Computed values

As measured, Rb3Sb (β, Fm-3m) has a band gap of 1.0 eV. When hexagonal rubidium antimonide is calculated with HSE06 hybrid DFT, the calculated direct band gap is 0.77 eV.
Measurements on Mg(OH)2 (P-3m1) find a shear modulus of 35.8 GPa (Brillouin elastic constants). We ran r2SCAN meta-GGA on brucite (magnesium hydroxide) and found that its G-modulus is 42 GPa and its modulus of elasticity in tension is 99 GPa.
When Ca$_{6}$NiAl$_{2}$ [No. 71] is calculated with r2SCAN meta-GGA, the magnetic moment is 0.04 μ_B/atom.
We ran DFT (PBE) on Na2HfO3 [P63/mcm] and found that its magnetic moment is 0.00 μ_B/atom.
When InSbO4 [P21/c] is calculated with DFT (PBE), the enthalpy of formation is -1.45 eV/atom.
When Ga$_{3}$Al$_{5}$O$_{12}$ [No. 146] is calculated with r2SCAN meta-GGA, the enthalpy of formation is -2.84 eV/atom.
When Cr$_{3}$S$_{4}$ [No. 141] is calculated with r2SCAN meta-GGA, the μ_0M_s is 0.93 T, the spin polarization ratio at the Fermi energy (absolute value) is 100 % and the energy gain of the FM state over the most stable alternative spin configuration is 46 meV per magnetic atom.
When Li3TaO4 (alloy, Fm-3m) is measured, the band gap is 4.65 eV. When lithium orthotantalate [No. 13] is calculated with HSE06 hybrid DFT, the calculated VBM–CBM gap is 6.13 eV.
When AgMnSnS₄ [Imma, orthorhombic] is calculated with r2SCAN meta-GGA, the magnetic moment is 0.00 μ_B/atom.
We ran PBE disordered spins, mean field on L12 Fe$_{3}$Ga [No. 221] (transition: Curie) and found that its MFA Curie temperature from disordered spin configurations is 1563 K.
In experiments on Al0.5In0.5P (alloy, F-43m), the smallest direct gap is 2.61 eV (film, 6e+17 carriers per cm³, p-type cladding layer in laser structure, photoreflectance). When CuPt-ordered InAlP$_{2}$ is calculated with HSEsol, the calculated VBM–CBM gap is 1.94 eV.
When CsAgO [No. 139] is calculated with r2SCAN+rVV10, the magnetic moment is 0.00 μ_B/atom.
When MgMoO$_{3}$(SeO$_{3}$) [No. 4] is calculated with r2SCAN+rVV10, the mean atomic volume is 12.3 Å3/atom.
We ran PBEsol+DMFT at 600 K with a fixed double counting on CaNi5 [P6/mmm] (double counting: fixed, kelvin: 600) and found that its share of the density of states projected onto magnetic ions at the poorer gap edge in dynamical mean-field theory (0 if there is no gap or a wide band sets it) is 0.0 %.
We ran DFT (PBE) on Nb3CN2 [P-3m1] and found that its enthalpy of formation is -0.83 eV/atom.
We ran DFT (PBE) on Heusler ScPd$_{2}$Sn and found that its G-modulus is 33.6 GPa and its modulus of elasticity in tension is 92 GPa.
We ran r2SCAN+U, with Eu²⁺ and U = 5 eV on Eu2MgF6 [P-3m1] and found that its r2SCAN+U energy of the lowest unoccupied 4f state is 14.8 eV and its top of the occupied 4f states (r2SCAN+U) is 3.9 eV.
When Hf$_{6}$InPb [No. 123] is calculated with r2SCAN meta-GGA, the magnetic moment is 0.00 μ_B/atom.
When Mn5Fe2Se8 [P-42m] is calculated with r2SCAN meta-GGA, the largest atomic magnetic moment is 4.27 μ_B and the μ_0M_s is 0.47 T.
We ran r2SCAN meta-GGA on NaMnFeAs2 [P42/mmc] and found that its enthalpy of formation is -0.41 eV/atom.
We ran DFT (PBE) on Ir$_{3}$Be$_{4}$B [No. 65] and found that its mean atomic volume is 10.4 Å3/atom.
We ran r2SCAN+U on Sr$_{2}$CrWO$_{6}$ [No. 12] and found that its theoretical density is 6.94 g/cm^3.
We ran r2SCAN+U, with Eu²⁺ and U = 5 eV on LiEuF$_{3}$ [No. 176] and found that its r2SCAN+U energy of the lowest unoccupied 4f state is 15.0 eV and its top of the occupied 4f states (r2SCAN+U) is 4.0 eV.
When Ca$_{2}$ZrO$_{4}$ [No. 36] is calculated with r2SCAN meta-GGA, the enthalpy of formation is -3.45 eV/atom.
We ran r2SCAN meta-GGA on LiLuPb [No. 189] and found that its magnetic moment is 0.00 μ_B/atom.
Experimentally, K3Nb3O6(BO3)2 (P-62m) has a volume of 13.29 Å³/atom (diffraction). When K$_{3}$Nb$_{3}$O$_{6}$(BO$_{3}$)$_{2}$ [No. 189] is calculated with r2SCAN meta-GGA, the mean atomic volume is 13.2 Å3/atom.
We ran r2SCAN+rVV10 on Ca$_{3}$B$_{2}$O$_{4}$F$_{4}$ [No. 5] and found that its theoretical density is 3.03 g/cm^3, its energy above the convex hull of competing phases is 69 meV atom⁻¹ and its cohesive energy is 6.14 eV/atom.
We ran r2SCAN+rVV10 on MnNi$_{6}$BeTe [No. 38] and found that its mean atomic volume is 12.6 Å3/atom.
We ran an independent-particle absorption spectrum (r2SCAN+rVV10, shifted to G0W0's gap) on YIn3Cl6 [P21] (gap: G0W0, wavelength: 589, thickness: 500) and found that its calculated optical absorption edge minus bandgap is 0.02 eV, its real refractive index (589 nm) is 2.02 and its birefringence (λ = 589 nm) is 0.081.
We ran r2SCAN+rVV10 on RbF·H$_{2}$O [No. 62] and found that its theoretical density is 3.04 g/cm^3, its energy above the convex hull of competing phases is -16 meV atom⁻¹ and its cohesive energy is 3.68 eV/atom.
When YAuAl [No. 189] (spin polarization neglected) is calculated with r2SCAN meta-GGA, the calculated VBM–CBM gap is 0.00 eV.
When UON [No. 129] is calculated with r2SCAN meta-GGA, the largest atomic magnetic moment is 0.96 μ_B, the μ_0M_s is 0.31 T and the energy gain of the FM state over the most stable alternative spin configuration is 26 meV per magnetic atom.